Crystal; Space group; Case; Functional; Result; experimental value
NaSb; P2₁/c; -; HSE06; magnetic moment per atom 0.0 μB per atom; -
BiGe₂La₄; I-42d; -; r2SCAN, from the optical spectrum; free-carrier plasma energy 1.46 eV; -
HfNiSn half-Heusler; -; -; r2SCAN; "density 10.54 g/cc; energy relative to the most stable decomposition products -199 meV atom⁻¹; cohesive energy Ec 5.44 eV per atom"; density 10.5 g/cm³ (AgAsMg type, powder, X-ray density)
MgIn2O4; Pnma; -; HSE06; theoretical smallest direct gap 3.00 eV; -
As₃Ba₅O₁₃; P6₃/m; -; r2SCAN; minimum optical vibrational frequency 39 cm-1; -
CrTiO4; P21/c; -; r2SCAN+U; "G 116 GPa; Young's modulus 299 GPa"; -
CO₂Sc₃; Immm; -; r2SCAN; "unscreened plasma frequency ωp from the r²SCAN functional 4.85 eV; r2SCAN resistivity of a square wire of width 8 nm at 300 K 23.9 μΩ·cm; electrical resistivity due to phonon scattering at 77 K, calculated with Ziman's formula and the r2SCAN functional 0.40 μΩ·cm; Drude momentum relaxation time at T = 300 K calculated with r²SCAN 16.4 fs; phonon-limited temperature coefficient of resistivity α (r2SCAN, 300 K) 0.501 % per K; resistivity anisotropy ρ_max/ρ_min (r2SCAN) 1.24"; -
CrO₇P₂; P2₁; -; r2SCAN+U; "density 3.04 g/cc; energy relative to the most stable decomposition products 24 meV atom⁻¹"; -
CoAsS; Pmn21; -; r2SCAN; ΔHf -0.5 eV per atom; -
AuTl3Bi; P42/mnm; -; r2SCAN; magnetic moment per atom 0.0 μB per atom; -
CaDyScSe₄; P2/m; -; r2SCAN; "absolute ratio of negative- to positive-Grüneisen mode contributions to thermal expansion at 300 K, calculated with r²SCAN 4 %; αV/3 at 300 K (r2SCAN, full QHA) 11.5 10⁻⁶/K"; -
InSiTe₃; P-31m; -; r2SCAN+rVV10; LTC in the direction of easiest heat flow at 300 K from the phonon Boltzmann equation at the r2SCAN level 2.48 W m⁻¹ K⁻¹; -
AgAlO₂; P6₃/mmc; -; HSE06; theoretical electronic band gap 2.9 eV; AgAlO2 (Pna21): band gap 2.95 eV (powder)
kyawthuite (BiO₄Sb); -; -; r2SCAN; ion-clamped dielectric constant (r²SCAN) 5.00; -
rock salt NZr; -; -; PBEsol; "logarithmically averaged phonon energy ħω_log 32.3 meV; λL (clean limit) 29 nm; ξ0 (clean limit) 100 nm; superconducting gap variation over the Fermi surface 43 %; λ⟨ω²⟩ 1152 meV²"; -
NdOSbZn; P4/nmm; temperature: 300, grain: 20; HSE06; κL along c at 300 K (HSE06, phonon BTE) 2.05 W m⁻¹ K⁻¹; -
B₂O₁₂Pb₆W; Cmcm; -; G0W0 with spin-orbit coupling; theoretical electronic band gap 3.7 eV; -
Al₇La₂ (112); C2/m; -; r2SCAN; surface energy γ 1.0 J m⁻²; -
rock-salt YAs; Fm-3m; temperature: 300, grain: 20; Boltzmann equation in r2SCAN; "average relative linewidth ⟨Γ/ω⟩ at 300 K from the r2SCAN phonon Boltzmann equation 0.33 %; r2SCAN BTE coherent share of κ_lat at 300 K 0.19 %"; -
ordered GaSb₀.₇₅P₀.₂₅; I-42m; -; r2SCAN+rVV10; ΔHf -0.3 eV per atom; -
CoRu₃ (10-10); P6₃/mmc; NSP calculation; LDA; surface energy γ 3.5 J m⁻²; -
CaCu5-type LaNi₅; P6/mmm; -; r2SCAN; "density 8.57 g/cc; energy relative to the most stable decomposition products -43 meV atom⁻¹; cohesive energy Ec 4.75 eV per atom; density of states at the Fermi level 0.70 per eV per atom"; density 8.3 g/cm³ (CaCu5 type, X-ray density from lattice constants)
Fe6Ni5Rh; Cmmm; -; r2SCAN; "G 73 GPa; Young's modulus 195 GPa"; -
LuMoO4; P-1; temperature: 300; HSE06; κL along c at 300 K (HSE06, phonon BTE) 5.39 W m⁻¹ K⁻¹; -